Simulation summary

## rhombohedral BaHgO₂ (R-3m), uniaxial [1-100] strain of +2.4%
LDA results
mean atomic volume: 22.1 Å^3/atom
expt.: unstrained BaHgO2 (P6322): volume 20.59 Å³/atom (diffraction)

## trigonal Te (P3121)
r2SCAN results
mean atomic volume: 36.0 Å^3/atom
expt.: volume 33.99 Å³/atom (diffraction)

## hexagonal La₃AgSiS₇ (P6₃), uniaxial [0001] strain of -0.75%
r2SCAN results
mean atomic volume: 23.0 Å^3/atom
expt.: unstrained La3AgSiS7 (P63): volume 22.67 Å³/atom (293 K, diffraction)

## cubic RbGeBr₃ (Pm-3m), at a pressure of 2 GPa
LDA results
mean atomic volume: 28.7 Å^3/atom
expt.: RbGeBr3 (Pna21) at ambient pressure: volume 34.80 Å³/atom (diffraction)

## monoclinic RuCoNi₂Ge₄ (Pm), (001) biaxial strain, ε = +1.5%
PBEsol results
mean atomic volume: 13.7 Å^3/atom

## monoclinic Ge₂Sb₂Se₅ (Cm), (010) biaxial strain, ε = +1.6%
r2SCAN results
mean atomic volume: 27.5 Å^3/atom

## orthorhombic GeSnSe₄ (Imma)
MACE-MPA-0 (machine-learned potential) results
mean atomic volume: 25.9 Å^3/atom

## TaSbO5 (I4mm)
SevenNet-0 (machine-learned potential) results
mean atomic volume: 18.9 Å^3/atom

## cubic Ba₂SnTiO₆ (Fm-3m), uniaxial [110] strain of -2%
PBEsol results
mean atomic volume: 13.2 Å^3/atom

## CsCl-type TlI (Pm-3m)
PBEsol results
mean atomic volume: 35.2 Å^3/atom
expt.: volume 36.99 Å³/atom (diffraction)

## zinc-blende SnS
LDA results
mean atomic volume: 31.8 Å^3/atom
expt.: SnS (Pnma): volume 24.31 Å³/atom (diffraction)

## orthorhombic LaAlRu (Imma), (001) biaxial strain, ε = +1.5%
PET-MAD-S 1.6 (machine-learned potential) results
mean atomic volume: 20.6 Å^3/atom

## orthorhombic Ru₂Cl₅Br (Amm2), (001) biaxial strain, ε = -3%
PBE+D3(BJ) results
mean atomic volume: 22.1 Å^3/atom

## NaLiNb2O6 (R3), +1.6% biaxial strain in the (0001) plane
PBE results
mean atomic volume: 12.7 Å^3/atom

## CaCd2Sb2 (P-3m1)
PET-OMat-S (machine-learned potential) results
mean atomic volume: 29.5 Å^3/atom
expt.: volume 28.44 Å³/atom (diffraction)

## hexagonal SiO₂ (P6₃22), (11-20) biaxial strain, ε = -1.5%
PBE results
remark: doubtful: the cell may not be fully relaxed
mean atomic volume: 15.8 Å^3/atom
expt.: unstrained SiO2 (P3221): volume 12.55 Å³/atom (diffraction)